crystal; symmetry; case; lab value; method; remark; result
Ga3P4 (gallium phosphide); P63/mmc; -; -; r2SCAN+rVV10; -; net magnetization 0.00 μB per atom
ZrTiWO7 (zirconium titanium tungsten oxide); P21/c; -; -; r2SCAN+rVV10; -; net magnetization 0.00 μB per atom
Ir3WO8 (iridium tungsten oxide); Immm; -; -; r2SCAN; -; "mass density 11.32 g/cm3; cohesive energy of the solid 5.60 eV atom⁻¹; total DOS at the Fermi energy 0.328 per eV per atom"
brannerite-type MnV2O6; -; (111) face; -; r2SCAN+U; -; γ_surf 0.72 J m-2
AuScGeO5; Pmma; -; -; r2SCAN; -; "mass density 5.58 g/cm3; E_compound − E_competing phases 67 meV atom⁻¹; cohesive energy of the solid 5.08 eV atom⁻¹"
Ni2ZrO5; P1; -; -; r2SCAN+U; -; "largest atomic magnetic moment 1.58 Bohr magnetons; saturation magnetisation μ_0M_s 0.28 T; energy of the lowest non-ferromagnetic order relative to the ferromagnetic state 20 meV per magnetic atom"
intermetallic TiFe2; P63/mmc; -; -; PBEsol+DMFT at 600 K with a fixed double counting; -; percentage of magnetic-ion-derived states at the poorer edge of the DMFT gap Eg, reported as 0 if Eg is zero or set by a wide band 0.00 %
Na2CrTcO6 (sodium chromium technetium oxide); P21/c; -; -; r2SCAN+U; -; average volume per atom 10.5 Å³ per atom
CoRu3; P-3m1; -; -; PBEsol+DMFT at 600 K with a fixed double counting, paramagnetic; -; "energy gap from paramagnetic DMFT 0.0 eV; effective mass enhancement from dynamical mean-field theory 1.75; DMFT electronic specific heat coefficient per formula unit 21.2 mJ/(mol K²); maximum DMFT instantaneous local moment √⟨m_z²⟩ 1.66 Bohr magnetons; largest long-lived local moment along one axis in paramagnetic DMFT 0.75 Bohr magnetons"
FeAgAl2; C2/m; -; -; r2SCAN; -; average volume per atom 14.4 Å³ per atom
MnInMoO4 (manganese indium molybdenum oxide); Imma; -; -; r2SCAN+U; -; average volume per atom 12.8 Å³ per atom
Cu2MoO5 (copper molybdenum oxide); C2/m; -; -; r2SCAN+U; -; ΔEf -1.34 eV atom⁻¹
KTcO3; Pm-3m; -; -; constrained RPA (on r2SCAN's bands without spin); -; "Hund's exchange JH of the frontier d bands from constrained RPA 0.27 eV; energy needed to transfer an electron from one ion to another, normalized by its orbitals' broadening from hopping 0.50; correlation strength U/W of the frontier d bands from constrained RPA 0.65; partially screened Coulomb interaction U of the frontier d bands (cRPA) 2.5 eV"
CaCO3; P-1; (001) face; CaCO3 (R-3c): surface energy 0.23 J/m² (single crystal, solid-vapour); r2SCAN; -; γ_surf 0.42 J m-2
intermetallic YCr; Pm-3m; -; -; r2SCAN; -; "mass density 4.81 g/cm3; E_compound − E_competing phases 69 meV atom⁻¹; cohesive energy of the solid 3.73 eV atom⁻¹; total DOS at the Fermi energy 0.15 per eV per atom"
Cs2TlInO4; I-4; -; -; r2SCAN; -; "mass density 6.28 g/cm3; cohesive energy of the solid 3.52 eV atom⁻¹"
intermetallic TiAu4; I4/m; -; -; r2SCAN; -; average volume per atom 17.0 Å³ per atom
Th3IrH4O4; Amm2; (211) face; -; r2SCAN+rVV10; -; γ_surf 1.19 J m-2
ZnO (zinc oxide); P63/mmc; -; ZnO (P63mc): volume 11.90 Å³/atom (293 K, diffraction); r2SCAN; -; average volume per atom 9.8 Å³ per atom
intermetallic Mn11IrPd6; Pmm2; -; -; r2SCAN; -; average volume per atom 14.7 Å³ per atom
Bi2Se3 (bismuth selenide); C2/m; -; Bi2Se3 (tetradymite, R-3m): band gap 0.27 eV (298 K); HSE06; -; computed electronic band gap 0.84 eV
Cs3LiSr6Si16; I-42d; (101) surface; -; r2SCAN; may be polar; γ_surf 0.45 J m-2
Y2Ni2O5 (yttrium nickel oxide); P21/m; -; -; PET-OMat, harmonic, on a structure that the potential relaxed and DFT didn't; -; "lowest Γ-point optical phonon frequency from a machine-learned potential (negative if imaginary) 106 cm^-1; highest Γ-point phonon frequency without LO-TO splitting (machine-learning potential) 559 cm^-1; lowest phonon frequency at cell-doubling wavevectors from a machine-learning potential (negative if imaginary) 64 cm^-1; frequency of the most unstable phonon mode with a machine-learned interatomic potential (negative, or 0 if all modes are stable) 0 cm^-1; upper limit of the phonon spectrum predicted by an ML potential 609 cm^-1; average phonon frequency from a machine-learning interatomic potential 307 cm^-1"
LiNbO3-type FeScO3; -; -; -; r2SCAN; -; "largest altermagnetic splitting between spin-up and spin-down bands 0.13 eV; mean altermagnetic band splitting 0.025 eV; E(lowest non-altermagnetic order) − E(lowest altermagnetic order) 73.5 meV per magnetic atom"
TiSi2N4; P-3m1; -; -; r2SCAN; -; ΔEf -1.32 eV atom⁻¹
TaVCrB2 (tantalum vanadium chromium boride); I4/m; -; -; r2SCAN; -; net magnetization 0.04 μB per atom
AlSiNSeF2; Cmcm; -; -; r2SCAN+rVV10; -; net magnetization 0.00 μB per atom
NpN2 (neptunium nitride); Fm-3m; -; -; r2SCAN; -; "largest atomic magnetic moment 1.39 Bohr magnetons; saturation magnetisation μ_0M_s 0.33 T; absolute value of the spin polarization at EF 100 %; energy of the lowest non-ferromagnetic order relative to the ferromagnetic state 32 meV per magnetic atom"
Mn2Al5; P4/mbm; (210) surface; -; r2SCAN; -; γ_surf 1.38 J m-2
intermetallic MnCoIr2; P4/mmm; -; -; r2SCAN; -; "largest atomic magnetic moment 3.50 Bohr magnetons; saturation magnetisation μ_0M_s 0.44 T; absolute value of the spin polarization at EF 24 %; energy of the lowest non-ferromagnetic order relative to the ferromagnetic state -169 meV per magnetic atom"
SrW5Ge3 (strontium tungsten germanide); P-1; -; -; r2SCAN; -; average volume per atom 19.4 Å³ per atom
In7Te (indium telluride); Fm-3m; -; -; the RPA on formation and cohesion (on r2SCAN's orbitals); -; "E_coh (RPA) 2.47 eV atom⁻¹; ACFDT-RPA formation energy -0.03 eV atom⁻¹"